Q: What does PBE+D3(BJ) give for a neutral missing W atom (v_{W}) in ordered W0.5Mo0.5S2 [P-3m1] (48-site supercell, all Δμ = 0 relative to the elemental phases)?
A: The E_form is 6.43 eV.

Task: estimate the SevenNet-l3i5+D3(BJ) (machine-learned potential) result for a neutral Bi interstitial in LaSc2BiO6 [R3] (30-atom cell, from the pure elements).
Answer: E_form 5.52 eV

Task: estimate the DFT-PBE result for a neutral missing O atom (v_{O}) (site 1 of 2) in BaZrO3 [Cmmm] (30-atom supercell at +1.2% (110) epitaxial strain).
Answer: average displacement of first-nearest-neighbor atoms away from the defect site 0.036 angstrom and max. displacement of host atoms 0.062 angstrom

Task: estimate the optB88-vdW result for a neutral missing S atom (v_{S}) in NbMoSSe3 [P3m1] (24-atom simulation cell) (remark: doubtful: the average over energy may be far from the value at the Fermi level itself, and can even change the other way).
Answer: D(E) averaged from about 0.4 eV below to about 0.4 eV above E_F 0.520 states/eV per atom

Task: estimate the PBE+D3(BJ) result for a 2D form of Ce2TeI2 [R-3m] (number of layers: 2).
Answer: D(E) averaged from about 0.2 eV below to about 0.2 eV above E_F 2.585 states/eV per atom, spin polarization around the Fermi energy 81.73 % and largest local magnetic moment (spin contribution) 1.050 Bohr magnetons

Task: estimate the DFT-PBE result for the (001) surface of WMoC [P21/c] (6.1 Å film).
Answer: surface energy σ 3.10 J m-2

Task: estimate the WC result for a (111) slab of L12 Fe3Pt (film thickness 8.5 Å).
Answer: D(E) averaged from about 0.2 eV below to about 0.2 eV above E_F 1.237 states/eV per atom, spin polarization around the Fermi energy -53.93 % and largest local magnetic moment (spin contribution) 2.786 Bohr magnetons

Q: What does r2SCAN+D3(BJ) give for Ta substituting for W (site 1 of 2) in W3MoS8 [P-6m2] (16.7% Ta)?
A: The cell parameter a is 3.188 angstrom, the c-axis length is 24.67 angstrom, the average nearest-neighbor distance at the 6-coordinate dopant site is 2.437 angstrom and the relative change in volume per atom is 0.870 %.

Q: What does DFT-PBEsol give for Au substituting for Co in CoAl6 [I4/mmm] (1 in 5)?
A: The substitution energy E_sub is 0.91 eV.

Task: estimate the DFT (LDA) result for a 2D form of orthorhombic GeSe (number of layers: 2).
Answer: CBM depth below vacuum 3.85 eV
In experiments on GeSe (Pnma), the electron affinity is 4.27 eV (ionisation energy less the band gap).

Q: What does DFT (LDA) give for the (0001) surface of Sc2O3 [R-3c] (9.4 Å film)?
A: The ionization potential is 8.40 eV.

Q: What does DFT-PBEsol give for LiZnPTeSe3 [P1]?
A: The average nearest-neighbor distance around Se (CN = 3) is 2.407 angstrom.